First-principles data

compound, symmetry, lab value, functional, formation energy from the elements [eV atom⁻¹]
Li6Os8Rh7, No. 164, -, DFT (PBEsol), -0.1
CsCdAlSb2, Pnma, -, HSE06+D3, -0.4
ScMnCo4Al2, P4/mmm, -, DFT (PBEsol), -0.4
Gd2Bi2Ti3O12, No. 7, -, r2SCAN+U, -3.0
YZnGa, No. 186, -, revTPSS, -0.6
Hf3GaN, No. 63, -, DFT (PBEsol), -1.1
Li18ZnNi3Mn4(CO3)8F18, No. 2, -, DFT (r2SCAN), -2.3
In8Te12S3, No. 15, -, r2SCAN+rVV10, -0.5
boron carbide, No. 8, "B4C (R-3m): formation enthalpy = -71 kJ/mol, or -0.147 eV/atom (298 K)", DFT (r2SCAN), -0.1
MnTiGeO5, No. 2, -, r2SCAN+U, -2.5
PtSbAs, No. 198, -, r2SCANh, -0.6
ScHfB4, No. 191, -, DFT (r2SCAN), -1.0
LiAlSn3O8, No. 186, -, hybrid DFT (HSE06), -1.9
hexagonal hafnium diboride, -, formation enthalpy = -336.1 kJ/mol, DFT (r2SCAN), -1.1
AuVO3, No. 74, -, DFT (r2SCAN), -1.7
PbLuCuSe3, No. 62, -, hybrid DFT (HSE06), -1.1